DFT results

Crystal	Space group	System	measured	Functional	Calculated smallest direct gap [eV]
orthorhombic AlAsO₄	Cmmm	-	-	BLYP	1.728
rhombohedral BeHgMg₂Se₄	R3m	-	-	HSE	1.679
cubic LiYAuAl	F4̄3m	-	-	SCAN	1.202
monoclinic CuSn₂GaO₄	C2/m	+1% axial strain in the [001] direction	-	GGA-PBEsol	1.217
LiLuC2O6	R-3	-	-	r²SCAN	5.673
monoclinic In₂TiF₆	C2/m	strained +4.5% in shear between [001] and [010]	-	HSE	2.429
monoclinic In₂ZrF₆	C2/m	uniaxially strained by +2% along [100], zero transverse strain	-	GGA-PBEsol	3.147
orthorhombic Al₃PAsSb	C222	-	-	HLE17	1.846
tetragonal CdHg₃Te₄	P4̄m2	-	-	N12-SX	0.169
orthorhombic Mg₅TeSe₄	Immm	-	-	WC	0.935
tetragonal YCuOS	P4/nmm	P = 5 GPa	-	AM05	1.823
monoclinic PtSBr₂	P2₁/m	-	-	HSE	2.212
Zn5SSe4	R3m	+1.2% biaxial strain in the (11-20) plane	ZnS0.2Se0.8 (P63mc): band gap 2.84 eV (nanostructure, UV-vis absorption edge)	GW (G₀W₀@PBEsol)	2.302
trigonal ScCu₂GaO₄	P3̄m1	(0001)-plane biaxial strain: +2.25%, cell clamped out of plane	-	GGA-PBEsol	1.265
InNbO4	P2/c	-	-	HSE	4.948
monoclinic HgN₂	C2/m	-	-	sX-LDA	1.443
tetragonal InAlP₂	P4̄m2	+0.5% (110) biaxial strain	In0.5Al0.5P (zincblende random alloy, F-43m): smallest direct gap 2.6 eV (film, low-temperature optical absorption)	HSE	2.472
monoclinic Cu₂InAlO₄	C2/m	-	-	GGA-PBEsol	1.147
monoclinic TiSe₂Br₂	C2/m	-	-	evGW@r²SCAN	2.514
tetragonal AgBiOSe	P4/nmm	+1.5% (110) biaxial strain	-	mBJ	1.256
MoW3Te8	P-6m2	-	-	HSE	1.435
γ-CuI	-	P = 1 GPa	CuI (F-43m) at ambient pressure: band gap 3.0 eV	GW (G₀W₀@PBE)	2.207
cubic LiHfIrGe	F4̄3m	-	-	HSE	2.265
orthorhombic LiSb₃O₄Cl₂	Amm2	+2% (100) biaxial strain	-	GGA-PBEsol	2.450